## Rh3Pt2Ni [P3m1]
SevenNet-l3i5 (machine-learned potential) results
remark: not the ground state
lowest optical phonon at the zone centre (negative if imaginary): 41.68 cm⁻¹

## Ir2Pt [P-3m1, No. 164]
PET-OMat-S (machine-learned potential) results
elastic constant C44: 122.6 GPa
Poisson's ratio (Hill average): 0.303
longitudinal speed of sound in a polycrystal: 4.706 km/s
transverse speed of sound in a polycrystal: 2.503 km/s
elastic Debye temperature: 338.6 K

## Ag5Au3 [P4/mmm, No. 123]
PBEsol results
theoretical band gap: 0.00 eV

## Ca2HfSe4 [I4/mmm, No. 139]
HSE06 results
density: 4.895 g/cm³
mean distance to the nearest neighbour: 2.638 Å
lattice constant a: 5.107 Å
lattice constant c: 14.95 Å
mean distance from the Ca site to its 9 nearest neighbours: 3.394 Å

## NaV2S2O [P4/mmm]
r²SCAN+D3(BJ)-ATM results
volume: 16.8 Å³/atom

## In5GaP3Sb3 [P3m1, No. 156]
r2SCAN results
reflectance at 589 nm: 38.07 %
refractive index at 589 nm: 3.968
extinction coefficient at 589 nm: 0.973
refractive index at 193 nm: 1.024
extinction coefficient at 193 nm: 2.332

## V2Al [I4/mmm, No. 139]
PBEsol results
lattice constant a: 3.091 Å
lattice constant c: 8.677 Å
density: 5.162 g/cm³
mean distance to the nearest neighbour: 2.547 Å
shortest distance from V to another atom: 2.467 Å

## GaCu2Ag [P4/mmm], on the lattice of AuCu2Ag
PBEsol results
bulk modulus: 107 GPa

## MnP-type IrSi [Pnma, No. 62]
WC results
density of states within about 0.2 eV of the Fermi level: 0.445 states/eV per atom

## Li6AsBi [P-6m2, No. 187]
HSE06 results
volume: 18.2 Å³/atom

## Se [R-3m, No. 166], 2 GPa
BLYP+D3(BJ) results
volume: 25.1 Å³/atom
lab value: Se (P21/c) at ambient pressure: volume 29.25 Å³/atom (150 K, diffraction)

## C12H12O4 [C2/m], at 4.5 GPa
v2-sregTM results
theoretical smallest direct gap: 4.366 eV

## Pt5Ga3 [Pbam, No. 55], -1% uniaxial strain parallel to [001]
PBEsol results
density of states within about 0.4 eV of the Fermi level: 0.295 states/eV per atom
energy relative to the unstrained cell: 0.583 meV/atom
uniaxial stress, positive in tension: -1.305 GPa

## Hf2TaSnS8 [P3m1]
HSE06 results
density of states within about 0.4 eV of the Fermi level: 0.166 states/eV per atom

## SrCaLa2CoTe2O12 [R3, No. 146]
PBEsol results
largest spin moment on one atom: 2.493 μB

## monoclinic BaBiO3 [C2/m], -1.5% uniaxial strain along [001]
HSE06 results
volume: 16.3 Å³/atom
lab value: unstrained BaBiO3 (C2/m): volume 16.42 Å³/atom (diffraction)

## SrMg2Ta2O8 [R3m, No. 160]
r²SCAN-L results
remark: doubtful
hole mass (harmonic mean over directions): 3.191 m_e

## Ca8Pt [Fm-3m, No. 225], same cell size and shape as Ca8Co
r2SCAN results
remark: doubtful
density of states within about 0.2 eV of the Fermi level: 0.840 states/eV per atom

## C4H6O2S2 [P-1, No. 2], 4.5 GPa
HSE06+D3 results
lattice constant a: 4.869 Å
lattice constant b: 5.307 Å
lattice constant c: 10.13 Å
density: 2.021 g/cm³
mean distance to the nearest neighbour: 1.199 Å
shortest distance from O to its first shell of neighbours: 1.020 Å
lab value: C4H6O2S2 (P-1): a = 5.291, b = 5.784, c = 10.625 Å (single crystal, 153 K, single-crystal X-ray diffraction, on the paper's own axes)

## TaTiW4 [C2/m, No. 12]
PET-MAD-S 1.6 (machine-learned potential) results
shear modulus (Hill average): 89.43 GPa
Young's modulus (Hill average): 233.1 GPa
Poisson's ratio (Hill average): 0.303
longitudinal speed of sound in a polycrystal: 4.401 km/s
transverse speed of sound in a polycrystal: 2.338 km/s
elastic Debye temperature: 306.7 K

## Ni3AgCuAl3 [Pmm2]
PBEsol results
formation energy: -0.26 eV/atom

## LiLa2NbO6 [P21/c], -1.2% biaxial strain in the (001) plane
HSE06 results
lattice constant a: 5.533 Å
lattice constant b: 5.722 Å
lattice constant c: 9.720 Å
density: 6.191 g/cm³
mean distance to the nearest neighbour: 2.070 Å
shortest distance from La to its first shell of neighbours: 2.363 Å
lab value: LiLa2NbO6 (P21/c): a = 5.616, b = 5.767 Å (293 K, neutron powder diffraction, on the paper's own axes)

## orthorhombic perovskite SrZrO3 [Pnma, No. 62], (100) biaxial strain, ε = +1%
PBE0 results
theoretical smallest direct gap: 6.038 eV

## TiNi3Si2 [P-6m2]
r2SCAN results
density: 6.430 g/cm³
mean distance to the nearest neighbour: 2.400 Å
lattice constant a: 4.109 Å
lattice constant c: 4.948 Å
mean distance from the Ti site to its 11 nearest neighbours: 2.558 Å

## ordered Al0.5Ga0.5SbO4 [Cm, No. 8]
TPSS results
theoretical band gap: 2.06 eV

## Ni10HgAu [C2/m, No. 12]
optB88-vdW results
net magnetic moment: 0.40 μB/atom

## In5GaAs6 [P3m1, No. 156]
r2SCAN results
formation energy: -0.38 eV/atom

## Ti2RuNiAs2 [I-42d, No. 122]
MACE-MPA-0 (machine-learned potential) results
elastic constant C44: 53.29 GPa
Poisson's ratio (Hill average): 0.360
longitudinal speed of sound in a polycrystal: 5.756 km/s
transverse speed of sound in a polycrystal: 2.690 km/s
elastic Debye temperature: 356.4 K

## Ba2SnTiO6 [Fm-3m, No. 225], -3% uniaxial strain parallel to [110]
GW (G0W0 from PBE) results
theoretical band gap: 4.84 eV

## CaCuO2 [P21/m], at 2 GPa
PBEsol results
theoretical band gap: 0.00 eV
lab value: CaCuO2 (P4/mmm) at ambient pressure: band gap 1.5 eV

## Sc2Ru3Co [R-3m, No. 166], +2% uniaxial strain parallel to [0001]
PBEsol results
lattice constant a: 5.040 Å
lattice constant c: 12.49 Å
density: 8.196 g/cm³
mean distance to the nearest neighbour: 2.669 Å
shortest distance from Sc to its first shell of neighbours: 2.958 Å
longest distance from Sc to its first shell of neighbours: 3.102 Å

## Co3GeSi [Cmcm, No. 63], magnetic ordering: ferromagnetic
r2SCAN results
density of states within about 0.4 eV of the Fermi level: 0.503 states/eV per atom
spin polarisation near the Fermi level: -20.84 %
largest spin moment on one atom: 0.930 μB